Calculated properties

GGA-PBE predicts that Na2ZnSiO4 (Pc) has a net moment of 0.00 μB/atom.
GGA-PBE gives KSbBF₇ (P6₃) a net moment of 0.00 μB/atom.
r²SCAN gives thallium(I) fluoride (I4₁/amd) a net moment of 0.00 μB/atom.
HSE gives HfSO₇Se (Pmn2₁) a calculated least direct gap of 5.99 eV.
r²SCAN gives MoScMn₂O₆ (R3) a largest atomic moment of 3.99 μB, a magnetisation of 0.00 T and a lead of parallel spins over the best other order of -54.5 meV per magnetic atom.
r2SCAN+U gives Co₇Ac₈TeO₂₄ (R-3) a largest atomic moment of 2.33 μB, a magnetisation of 0.39 T, a size of the spin polarisation at Fermi level of 100 % and a lead of parallel spins over the best other order of 49 meV per magnetic atom.
r²SCAN gives Mn₄KAsS₃ (Amm2) a volume of 25.4 Å³/atom.
r2SCAN+rVV10 predicts that U3ON2S3 (Pmmn) has a volume of 15.9 Å³/atom.
PBEsol+DMFT at 600 K gives MnSr₄O₅ (Pmmm) (double counting: following, kelvin: 600) a magnetic ions' share of the states at the poorer edge of the gap by DMFT, taken as 0 if there is no gap or a wide band sets it of 0.0 %.
r2SCAN+rVV10 predicts that NaRbCsSb (F-43m) has a volume of 37.3 Å³/atom.
r2SCAN+U predicts that AlU₃O₁₂H₆ (R-3) has a net moment of 0.00 μB/atom.
the learned potential PET-MAD, at its own relaxed structure and not DFT's gives Si3As4 (P-43m) a volume in a learned potential, at its own relaxed structure of 21.92 Å³ per atom, a formation energy in a learned potential, at its own relaxed structures of -0.027 eV per atom and an energy above rivals in a learned potential, at its own relaxed structures of 82 meV per atom.
r2SCAN+rVV10 gives K₃SbSe₃ (P2₁3) a volume of 32.7 Å³/atom. Measurements on it find a volume of 33.51 Å³/atom (diffraction).
r²SCAN gives NaSbTe₂ (P6₃mc) a density of 5.23 g/cm³, an energy above competing phases of 6 meV/atom and a cohesive energy of 2.58 eV/atom. Experiment gives NaSbTe2 (cubic, Fm-3m) a density of 5.24 g/cm³ (calculated from lattice parameters; quenched, metastable).
r²SCAN gives LuTbS₃ (Cmcm) a volume of 22.1 Å³/atom.
r²SCAN gives half-Heusler SnGaLi (F-43m) a volume of 21.1 Å³/atom.
HSE gives CrCs₂Se₂ (Immm) a calculated band gap of 2.75 eV.
r2SCAN+U predicts that CrLi₃Cl₆ (C2/m) (remark: the magnetic order is undecided) has a net moment of 0.30 μB/atom.
r2SCAN+U+rVV10 predicts that Ruddlesden–Popper Sr3V2O7 (I4/mmm) has a volume of 12.5 Å³/atom.
r²SCAN gives GaTeI (P3m1) an energy of formation of -0.49 eV/atom.
r2SCAN+rVV10 gives calcium chloride iodide (P2₁/c) a net moment of 0.00 μB/atom.
r2SCAN+rVV10 gives CaMg3I8 (P-3m1) a net moment of 0.00 μB/atom.
r2SCAN+U predicts that LiMgVF7 (C2) has an energy of formation of -3.31 eV/atom.
HSE predicts that Ti₃Ac₂Si₂O₁₃ (Cm) has a calculated least direct gap of 4.71 eV.